Simulation summary

Formula; Space group; Method; Result; observed
RbBaCl3; R3c; r²SCAN; r2SCAN gap without the coupling 5.84 eV; -
Cl10Cs4Pb3; I4/mmm; r²SCAN+rVV10 shifted to the HSE06 gap; "onset of direct absorption at 1 per μm 2.96 eV; calculated onset above band gap 0.00 eV; onset of direct absorption at 10 per μm 3.72 eV; direct absorption at 589 nm 0.00 per μm; efficiency of an ideal solar cell 0.5 μm thick by direct absorption 4.9 %"; -
CaNiCN; P4/nmm; r²SCAN; "unscreened plasma energy of free electrons 3.14 eV; least unscreened plasma energy over polarisations 2.60 eV; lowest plasmon 14.11 eV; sunlight absorbed by an opaque piece 57 %; daylight through a 10 nm film 47 %; width of hyperbolic range 0.00 eV"; -
BaBiNSr2; P4/mmm; r²SCAN+rVV10; "nearest neighbours (Sr–N) 2.62 Å; nearest neighbours (Ba–N) 2.73 Å; nearest neighbours (Ba–Bi) 3.71 Å"; -
Ca2Ge3Pd; Fmmm; r²SCAN; states at the Fermi level 0.35 per eV per atom; -
LaNiNpO6; P-31c; r²SCAN+U; hole mass (in the ab plane) 5.3 m_e; -
CaCl8Na2U; P2/m; r²SCAN+U; magnetisation 0.068 T; -
C14H12CdN8S2; C2/c; r²SCAN+rVV10; "elastic constant (C44) 6.3 GPa; elastic constant (C55) 11.1 GPa; elastic constant (C66) 4.4 GPa; elastic constant (C15) 0.7 GPa; elastic constant (C25) 2.0 GPa; elastic constant (C35) 5.0 GPa"; -
Fe2Co3Ge; P-3m1; r²SCAN; "log moment slope with log volume 0.37; hydrostatic bulk modulus 200 GPa"; -
Rh5Si2SnY2; P4/mbm; r²SCAN; "field gradient Vzz (Y) -5.12 ×10²¹ V/m²; field gradient's asymmetry (Y) 0.03; field gradient Vzz (Sn) 5.59 ×10²¹ V/m²; field gradient's asymmetry (Sn) 0.00; field gradient Vzz (Si) -1.90 ×10²¹ V/m²; field gradient's asymmetry (Si) 0.33"; -
Fe2O18Se6Zn3; P2_1/c; r²SCAN+U; "log moment slope with log volume -0.01; hydrostatic bulk modulus 51.9 GPa"; -
Mn2(PO4)(P2O7); P-1; r²SCAN+U; magnetisation 0.43 T; -
N3PPu3; R-3; r²SCAN; calculated band gap 0.15 eV; -
GaMg; Cmcm; r²SCAN; "quadrupole coupling size (Ga) 22.4 MHz; highest NQR line (Ga) 11.2 MHz"; -
ScTi2AuN; P4/mmm; r²SCAN; "interband ε2 (3 eV) 11; interband ε2 (5 eV) 6.9"; -
In2Sc5Si2; Cmce; r²SCAN; "unscreened plasma energy of free electrons 2.32 eV; least unscreened plasma energy over polarisations 1.42 eV; lowest plasmon 14.09 eV; plasmonic quality −ε1/ε2 at 633 nm 0.00; sunlight absorbed by an opaque piece 46 %; daylight through a 10 nm film 30 %"; -
AgGa4RhY2; Amm2; r²SCAN; "elastic constant (C11) 150 GPa; elastic constant (C12) 93.8 GPa; elastic constant (C13) 52.1 GPa; elastic constant (C22) 175 GPa; elastic constant (C23) 69.3 GPa; elastic constant (C33) 175 GPa"; -
Ca4RuN4; P-1; r²SCAN; calculated band gap 0.09 eV; -
BaAu2GaGe; I-4m2; r²SCAN; "shear modulus 25.5 GPa; Young's modulus 67.8 GPa; Poisson ratio 0.33; density 9.63 g/cm³; hydrostatic bulk modulus 65.8 GPa; universal anisotropy index 1.0"; -
AgAu2Ge; P4/mmm; r²SCAN; "colour CIELAB (L*) 83; colour CIELAB (a*) 0.00; colour CIELAB (b*) -1; colour CIELAB (C*) 1"; -
Al2I8Mn; C2/m; r²SCAN+U+rVV10; "mean Bader basin volume (Mn) 13.8 Å³; mean Bader basin volume (Al) 6.8 Å³; mean Bader basin volume (I) 50.2 Å³"; -
Ce2CoGa9Ge2; P4/nmm; r²SCAN; volume 18.8 Å³/atom; volume = 19.04 Å³/atom (173 K, diffraction)
LiPRb2Se4; Fddd; r²SCAN+rVV10 shifted to the HSE06 gap; "refractive index at long wavelengths 2.05; electronic permittivity 4.21; refractive index at 589 nm 2.15; birefringence at long wavelengths 0.012; birefringence at 589 nm 0.024; onset of direct absorption at 1 per μm 2.97 eV"; -
C8H18Br4Si2; P-1; r²SCAN+rVV10; "elastic constant (C44) 4.1 GPa; elastic constant (C55) 4.6 GPa; elastic constant (C66) 5.4 GPa; elastic constant (C14) 0.5 GPa; elastic constant (C15) -0.2 GPa; elastic constant (C16) 1.3 GPa"; -